DFT results

At the DFT (r2SCAN) level, CaGeSi (11$\bar{2}$0) (R3m, #160) (3.9 Å thin film) shows a surface energy σ of 0.86 J m-2.
At the rVV10 level, a sheet of NbSe2 (P63/mmc) (4 layers) shows a WF of 5.72 eV. In experiments on NbSe2 (P63/mmc), the work function is 5.9 eV.